r2SCAN predicts that Ti4VB6 (Cmmm) has an average volume per atom of 10 Å^3/atom.

r2SCAN gives La2Pt6CuB (R-3m) an average volume per atom of 18 Å^3/atom.

r2SCAN+rVV10 predicts that Hf4BaSe8 (R-3m) has an average volume per atom of 29 Å^3/atom.

r2SCAN+rVV10 gives C13H18Cl2FeN4O (P1) an average volume per atom of 10 Å^3/atom. Experiment gives C13H18Cl2FeN4O (P1) a volume of 10.32 Å³/atom (110 K, diffraction).